1. phosphorus(V) bromide (PBr5) in No. 57: r2SCAN+rVV10 (remark: without LO-TO splitting) top optical phonon 467 cm-1; vs measured: highest zone-centre phonon = 474 cm⁻¹ (Raman spectroscopy)